Within PET-OMat-S (machine-learned potential), MnReS4 in P2/m (remark: without LO-TO splitting) is found to have an ω_max(Γ) of 443 cm⁻¹.
A freestanding sheet of WSSe (in-plane strain: +1.6%, biaxial) was studied in CHGNet 0.3.0 (machine-learned potential) (remark: without LO-TO splitting), where its ω_max(Γ) equals 361 cm⁻¹.
Within optB88-vdW, LiCuHBr in P3m1 (remark: without LO-TO splitting) is found to have an ω_max(Γ) of 908 cm⁻¹.
Al7PAs6 in R3 was studied in PET-MAD-S 1.6 (machine-learned potential) (remark: without LO-TO splitting), where its ω_max(Γ) equals 404 cm⁻¹.
TaWS8 in P422 was studied in GGA-PBE (remark: without LO-TO splitting), where its ω_max(Γ) equals 340 cm⁻¹.
Within PET-OMAD-S (machine-learned potential), α-Tl (biaxial ε_∥ = -0.5%, (0001) plane) (remark: without LO-TO splitting) is found to have an ω_max(Γ) of 80 cm⁻¹.
Within vdW-DF-C09, NiFe2 in Fm-3m (remark: without LO-TO splitting) is found to have an ω_max(Γ) of 234 cm⁻¹.
Within SevenNet-0 (machine-learned potential), ZrSiC2 in P63mc (remark: without LO-TO splitting) is found to have an ω_max(Γ) of 820 cm⁻¹.
NbNO in I41md (at 16 GPa) was studied in GGA-PBE (remark: without LO-TO splitting), where its ω_max(Γ) equals 794 cm⁻¹.
In6SbAs2P3 in P31m (biaxially strained by +2% in the (0001) plane, cell otherwise fixed) was studied in GGA-PBE (remark: without LO-TO splitting), where its ω_max(Γ) equals 278 cm⁻¹.
Within SevenNet-l3i5 (machine-learned potential), ordered Sn0.5Ge0.5InO3 in R3 (remark: without LO-TO splitting) is found to have an ω_max(Γ) of 578 cm⁻¹.
Within SevenNet-0 (machine-learned potential), ordered CsI0.5Br0.5 in Fm-3m (biaxial ε_∥ = -0.8%, (001) plane) (remark: without LO-TO splitting) is found to have an ω_max(Γ) of 56 cm⁻¹.
SC16 GaAs was studied in GGA-PBEsol (remark: doubtful; without LO-TO splitting), where its ω_max(Γ) equals 248 cm⁻¹. Experiment gives GaAs (F-43m) a highest zone-centre phonon of 269.1 cm⁻¹ (polycrystal, 295 K, micro-Raman).
Within GGA-PBE, Li3AgCl3Br in I4mm ([110] axis strained uniaxially by -2%) (remark: without LO-TO splitting) is found to have an ω_max(Γ) of 294 cm⁻¹.
TiSnSi2O8 in Pm was studied in MACE-MPA-0 (machine-learned potential) (remark: without LO-TO splitting), where its ω_max(Γ) equals 863 cm⁻¹.
Within MACE-MPA-0 (machine-learned potential), HfVO4 in R-3m (remark: without LO-TO splitting) is found to have an ω_max(Γ) of 559 cm⁻¹.
Within MACE-MPA-0 (machine-learned potential), VTiN2 in P-3m1 (remark: without LO-TO splitting) is found to have an ω_max(Γ) of 519 cm⁻¹.
AgCuGa2O4 in P-6m2 was studied in MACE-MPA-0 (machine-learned potential) (remark: without LO-TO splitting), where its ω_max(Γ) equals 660 cm⁻¹.
WMo2 in P-3m1 (biaxial ε_∥ = +1%, (0001) plane) was studied in r²SCAN (remark: without LO-TO splitting), where its ω_max(Γ) equals 234 cm⁻¹.
A sheet of InGaSe2 was studied in MACE-MPA-0+D3(BJ) (machine-learned potential) (remark: without LO-TO splitting), where its ω_max(Γ) equals 257 cm⁻¹.
Within DFT-LDA, α-PtO2 in P-3m1 (+3.6% biaxial strain in the (0001) plane) (remark: without LO-TO splitting) is found to have an ω_max(Γ) of 538 cm⁻¹. As measured, unstrained PtO2 (α, P-3m1) has a highest zone-centre phonon of 560 cm⁻¹ (Eg, highest of Raman-active modes only, Raman scattering).
ordered W0.5Mo0.5O3 in Fm-3m was studied in GGA-PBEsol (remark: without LO-TO splitting), where its ω_max(Γ) equals 1023 cm⁻¹.
Sb2S3 in C2/m (biaxially strained by +3% in the (001) plane, cell otherwise fixed) was studied in r2SCAN+D3(BJ) (remark: without LO-TO splitting), where its ω_max(Γ) equals 341 cm⁻¹.
Within GGA-PBEsol, YSc2In2N5 in Imm2 (+1.6% biaxial strain in the (001) plane) (remark: without LO-TO splitting) is found to have an ω_max(Γ) of 583 cm⁻¹.